First-principles data

MACE-MPA-0 (machine-learned potential) run on Rb2TeCl3Br3 (R3m), +3% uniaxial strain along [11-20] finished: average volume per atom = 36.9 Å^3/atom
MACE-MPA-0 (machine-learned potential) run on quaternary Heusler RuFeCoSi finished: average volume per atom = 12.2 Å^3/atom
PBEsol run on K2AuBiI6 (Fm-3m) finished: average volume per atom = 41.7 Å^3/atom
PET-MAD-S 1.6 (machine-learned potential) run on zinc-blende GaP finished: average volume per atom = 20.2 Å^3/atom; vs measured: volume = 20.24 Å³/atom (diffraction)
PBEsol run on TaVO5 (P2/m), under 5 GPa pressure finished: average volume per atom = 11.9 Å^3/atom; vs measured: TaVO5 (Pnma) at ambient pressure: volume = 16.19 Å³/atom (diffraction)
PET-MAD-S 1.6+D3(BJ) (machine-learned potential) run on BaHfN2 (R3m) finished: average volume per atom = 19.4 Å^3/atom
PBEsol run on Cs2SnGeBr3Cl3 (Pmmm), +1.5% equibiaxial strain in (001) finished: average volume per atom = 33.8 Å^3/atom
PBE run on YCoGa5 (P4/mmm) finished: average volume per atom = 17.4 Å^3/atom
PET-MAD-S 1.6 (machine-learned potential) run on SOD-MgO finished: average volume per atom = 14.5 Å^3/atom; vs measured: MgO (Fm-3m): volume = 9.34 Å³/atom (296 K, diffraction)
PET-OMAD-S (machine-learned potential) run on GaIn2N3 (P3m1) finished: average volume per atom = 14.1 Å^3/atom
PBEsol run on Hf3CN2 (C2/m) finished: average volume per atom = 11.6 Å^3/atom
AM05 run on Ba3PbTi2O9 (P4mm), at 15 GPa finished: average volume per atom = 12.7 Å^3/atom
AM05 run on Sr2TiSnO6 (P4/mmm) finished: average volume per atom = 12.7 Å^3/atom
PBEsol+D3(BJ) run on CuPt-ordered GaP0.5As0.5, ε_[11-20] = +1.5%, uniaxial finished: average volume per atom = 21.4 Å^3/atom
PBE run on La2Ti2O7 (Cmc21), -1.5% biaxial strain in the (001) plane finished: average volume per atom = 12.9 Å^3/atom; vs measured: unstrained La2Ti2O7 (P21): volume = 12.65 Å³/atom (diffraction)
PBE run on rhombohedral Sb, under 6 GPa pressure finished: average volume per atom = 28.0 Å^3/atom; vs measured: Sb (R-3m) at ambient pressure: volume = 30.14 Å³/atom (diffraction)
GFN1-xTB (tight binding) run on ordered InAs0.75Sb0.25 (Pmm2) finished: average volume per atom = 29.6 Å^3/atom
SCAN run on zinc-blende InP finished: average volume per atom = 25.4 Å^3/atom; vs measured: volume = 25.27 Å³/atom (diffraction)
PBE run on ordered Sn0.5Ge0.5 (P6_3mc), ε_[11-20] = +1.6%, uniaxial finished: average volume per atom = 30.3 Å^3/atom
LDA run on Sn2Zn5S6Se (R3m) finished: average volume per atom = 21.9 Å^3/atom
PET-OMat-S (machine-learned potential) run on CsCl-type LaZn finished: average volume per atom = 26.6 Å^3/atom; vs measured: volume = 26.37 Å³/atom (diffraction)
PET-MAD-S 1.6 (machine-learned potential) run on In4AlAs2Sb3 (R3m) finished: average volume per atom = 31.2 Å^3/atom
MACE-MPA-0 (machine-learned potential) run on Zr2TiSiO8 (I-4m2), -2% equibiaxial strain in (001) finished: average volume per atom = 11.8 Å^3/atom
SCC-DFTB (tight binding) run on open-framework Si (Si24), -0.75% equibiaxial strain in (001) finished: average volume per atom = 21.8 Å^3/atom; vs measured: unstrained Si (Fd-3m): volume = 20.02 Å³/atom (diffraction)